First-principles data

Formula & Space group & Case & Theory & Remark & Result & measured \\
\hline
GeSi & P1, No. 1 & - & PW91 & - & calculated largest eigenvalue gap in the neighborhood of the Fermi level 0.547 eV; calculated energy separation between the highest filled and lowest empty states 0.547 eV & Si0.5Ge0.5 (alloy, amorphous): optical gap = 1.43 eV (film, hydrogenated a-Si,Ge:H, about 50 at.% Ge, magnetron sputtered, Tauc plot) \\
lithium bismuthate & R$\bar{3}$, No. 148 & - & r2SCAN+rVV10 & - & G$_{Hill}$ 25.82 GPa; E$_{VRH}$ 69.46 GPa; elastic stiffness coefficient c$_{11}$ 182.0 GPa; elastic stiffness coefficient c$_{12}$ 87.86 GPa; elastic stiffness coefficient c$_{13}$ 22.84 GPa; elastic stiffness coefficient c$_{33}$ 98.90 GPa & - \\
GeO$_4$Si & P2$_1$/c, No. 14 & neutral Ge$_\text{Si}$ defect, 36-atom cell, from the pure elements & MACE-MPA-0 (machine-learned potential) & - & defect formation enthalpy ΔH$_f$ 3.09 eV & - \\
Li2Ga & Cmcm & (010) surface, 4.7 Å film & LDA & - & WF 3.26 eV & - \\
Cu$_2$S$_2$Se$_2$W & P2, No. 3 & - & PBE+D3(BJ) & - & cell volume per atom 22.2 Å³/atom & - \\
zinc telluride & - & (10-10) film, about 11 Å thick & HSE & - & ionization potential 5.63 eV & - \\
cobalt monoboride & Pnma, No. 62 & (0 0 1) surface plane, 5.8 Å film & GGA-PBE & - & WF 5.08 eV & - \\
AgGaSSe & Cc & (010) surface, 12.3 Å film & HSE06@PBE & - & ionization potential 6.48 eV & - \\
GeSn & Fmmm, No. 69 & under +3% of biaxial strain in the (001) plane & r²SCAN & - & average DOS within approximately ±0.4 eV of the Fermi level 0.416 states/eV per atom & - \\
GaInSe$_2$ & P$\bar{3}$m1, No. 164 & sheet, 2 layers & r2SCAN+D3(BJ) & - & mean nearest-neighbor separation 2.555 Å; thickness between the outermost atoms 13.34 Å; average interlayer distance d 8.384 Å & - \\
bcc Fe & Im-3m & (110) surface, 5.9 Å film & RPBE & - & total magnetic moment per atom 2.57 μB/atom & - \\
CdS$_5$Zn$_4$ & I$\bar{4}$m2, No. 119 & - & PET-OMAD-S (machine-learned potential) & - & elastic stiffness coefficient c$_{44}$ 39.93 GPa & - \\
FeNiB2 & P21/m & (010) surface, 6.0 Å film & LDA & - & WF 5.47 eV & - \\
rammelsbergite (nickel diarsenide) & - & - & GGA-PBEsol & doubtful: it includes the strain energy of another functional's geometry & E$_f$ -0.29 eV per atom & - \\
wurtzite cadmium(II) oxide & - & (11$\bar{2}$0) surface plane, 3.6 Å film & GGA-PBEsol & - & electron affinity χ 4.53 eV & - \\
NbSe$_2$Te$_2$W & P3m1, No. 156 & neutral V$_\text{W}$ defect, 24-atom cell & rev-vdW-DF2 & - & average DOS within approximately ±0.4 eV of the Fermi level 0.675 states/eV per atom & - \\
ZrGeTe4 & Cmc21 & (110) surface, 7.7 Å film & GGA-PBEsol & - & calculated minimum vertical band gap 0.596 eV & - \\
ScGaO3 & C2/m & (100) surface, 12.5 Å film & GGA-PBEsol & - & surface energy 0.61 J m⁻² & - \\
As$_2$In$_4$NP & Cm, No. 8 & (0 1 0) surface plane, 6.2 Å film & GGA-PBE & - & mean nearest-neighbor separation 2.381 Å; film thickness (nucleus to nucleus) 4.908 Å; shortest nearest-neighbor distance 2.100 Å & - \\
Co23B6 & Fm-3m & Fe substituting for Co (next to 4 Co), 1 in 23 & GGA-PBEsol & - & substitutional energy -0.37 eV & - \\
2H-tin(IV) sulfide & - & P$_\text{S}$ defect, under -1.6% of biaxial strain in the (0001) plane, 5.56% P & LDA & doubtful: the moment doesn't fit the electron count, so bands are partly filled on this k-mesh & calculated largest eigenvalue gap in the neighborhood of the Fermi level 0.810 eV; calculated energy separation between the highest filled and lowest empty states 0.000 eV & undoped SnS2 (hexagonal, P-3m1): band gap = 2.3 eV \\
GaMgO$_4$Sc & Imma, No. 74 & neutral V$_\text{Ga}$ defect, 28-atom cell & rSCAN & - & net μ$_{spin}$ per cell 3 μ_B; maximum atom-resolved spin moment 0.431 μ_B & - \\
GeSi5P8 & Pm & - & GGA-PBE & - & average DOS within approximately ±0.4 eV of the Fermi level 0.133 states/eV per atom & - \\
Sc5AlN6 & C2/m & - & PBE0 & - & calculated largest eigenvalue gap in the neighborhood of the Fermi level 1.899 eV; calculated energy separation between the highest filled and lowest empty states 1.899 eV & - \\
niobium diarsenide & I4/mmm, No. 139 & - & GGA-PBEsol & - & cell volume per atom 16.3 Å³/atom & NbAs2 (C2/m): volume = 18.01 Å³/atom (295 K, diffraction) \\
4H-SiC & P63mc & (10-10) surface, 5.4 Å film, hydrogen-capped & r²SCAN & - & electron affinity χ 1.72 eV & - \\
diamond-cubic Ge & Fd-3m & - & GFN1-xTB (tight binding) & - & longitudinal sound velocity v$_l$ (polycrystalline) 4.801 km s⁻¹; shear sound speed (polycrystalline) 2.592 km s⁻¹; Debye temperature from elastic wave velocities 297.1 K & longitudinal speed of sound = 5.5 km/s (single crystal), transverse speed of sound = 3.2 km/s (cubic), Debye temperature = 374 K (compiled low-temperature limit) \\
AlNaSSe & R3m, No. 160 & (11$\bar{2}$0) surface plane, 9.0 Å film & PBE0@PBE & - & calculated band-gap energy 3.64 eV & - \\
AlAs$_2$Ga$_5$P$_4$ & P3m1, No. 156 & neutral As$_\text{Ga}$ defect (site 1 of 5), 36-atom cell & PW91 & doubtful & net μ$_{spin}$ per cell 0.001 μ_B & - \\
zirconium nitride chloride & R$\bar{3}$m, No. 166 & - & PET-MAD-S 1.6+D3(BJ) (machine-learned potential) & - & cell volume per atom 17.4 Å³/atom & volume = 17.29 Å³/atom (diffraction) \\
MgLiN & Imm2 & neutral Li interstitial, under -2.4% of biaxial strain in the (110) plane, 24-atom cell & GGA-PBE & - & maximum host-atom displacement 0.131 Å & - \\
Co$_3$Mn$_3$Pt$_2$ & P4mm, No. 99 & Au$_\text{Pt}$ defect (next to 8 Co and 4 Mn), 25% Au & r²SCAN & not the ground state & average DOS within approximately ±0.4 eV of the Fermi level 0.608 states/eV per atom; spin polarisation in the vicinity of the Fermi level -50.15 %; net μ$_{spin}$ per cell 35.97 μ_B; maximum atom-resolved spin moment 3.884 μ_B & - \\